First-principles data

formula; space group; system; theory; remark; magnetic moment [μB/atom]; experiment
tetragonal CuNi6Fe; P4/mmm, tetragonal; -; DFT-PBEsol; -; 0.74; -
cubic CoV; Pm-3m, cubic; uniaxial strain ∥ [111]: +1.5%; DFT (LDA); -; 0.85; -
tetragonal CrBaLi2O4; I-42m, tetragonal; FM configuration; DFT-HSE06; -; 0.25; -
tetragonal Al2WCo2; I4/mmm, tetragonal; -; PBEsol+SOC; -; 0.31; -
monoclinic TiZrCr2N4; C2/m, monoclinic; FM configuration; DFT (LDA); -; 0.49; -
orthorhombic Pd3Rh; Pmmn, orthorhombic; -; vdW-DF-cx; doubtful: the run may have ended in a false, metastable or unconverged electronic or spin state; 0.00; -
cubic MnRb2Cl6; Fm-3m, cubic; up-up-down-down magnetic structure; DFT-PBEsol; -; 0.00; -
TiAlO3; Pnma; +1.5% uniaxial strain along [010]; DFT-PBEsol; -; 0.20; -
tetragonal Al2CuPt2CoTi2; P-4m2, tetragonal; shear strain of +4.5% between the [001] and [100] directions; DFT (LDA); not the ground state; 0.16; -
rhombohedral CrVO2; R-3m, rhombohedral; at the lattice parameters of VMoO2; DFT-PBEsol; -; 0.73; -
tetragonal Pd6IrCr; P4/mmm, tetragonal; -; r2SCAN-L; doubtful; 0.21; -
orthorhombic Cd2Ni3Pt3; Pmmm, orthorhombic; FM spin arrangement; BLYP; -; 0.22; -
cubic AlCo2Mo; Fm-3m, cubic; up-up-down-down magnetic structure; MS0; -; 0.00; -
rhombohedral FeTlCl6; R-3, rhombohedral; UUD spin structure; DFT-PBEsol; -; 0.21; -
ScHfIrCo; F-43m; +2% biaxial strain in the (110) plane; vdW-DF; -; 0.20; -
rhombohedral Mn4V3Si; R-3m, rhombohedral; -; MS-PBEl; doubtful; 0.13; -
tetragonal CoLaSiP; P4/nmm, tetragonal; -; DFT-PBEsol; -; 0.08; -
tetragonal AlFeHf2; P4/mmm, tetragonal; -; DFT-PBEsol; -; 0.22; -
trigonal Co2SrBa3O9; P-3m1, trigonal; at the lattice parameters of Ba3SrIr2O9; DFT-r2SCAN; -; 0.27; -
orthorhombic PtFeO3; Cmmm, orthorhombic; -; TPSS; -; 0.60; -
CuTi; Pm-3m; on the lattice of CuZr; DFT-PBEsol; doubtful; 0.48; -
monoclinic Pd4Co3Fe2; C2/m, monoclinic; -; DFT-r2SCAN; -; 1.50; -
monoclinic RbH3Cu2S2O10; C2/m, monoclinic; at the lattice parameters of KH3Cu2S2O10; DFT-PBEsol; -; 0.11; -
tetragonal TlGaFe6; P4/mmm, tetragonal; (001)-plane biaxial strain: +1.5%, cell clamped out of plane; DFT-r2SCAN; -; 1.95; -
trigonal AgV2Te4; P3m1, trigonal; -; r2SCAN+rVV10; -; 0.43; -
Co3CuAl3; R3m; -; DFT-r2SCAN; -; 0.61; -
tetragonal MnSc2Mg2; I4/mmm, tetragonal; -; DFT-PBEsol; -; 0.17; -
tetragonal Ni4EuSb2; P4_2/mnm, tetragonal; -; DFT-r2SCAN; -; 1.01; -
tetragonal Ga2NiMn; P4/mmm, tetragonal; at the lattice parameters of MnPdGa2; MS-B86bl; -; 0.64; -
tetragonal ZnNiMn2C; P4/mmm, tetragonal; UUD spin structure; DFT-PBEsol; -; 0.28; -
tetragonal PtMnLaGe2; I-4m2, tetragonal; -; DFT-r2SCAN; -; 0.00; -
tetragonal USbTe; P4/nmm, tetragonal; -; DFT-HSE06; -; 0.94; saturation moment per atom = 0.6433 μB (2 K, vibrating-sample magnetometry)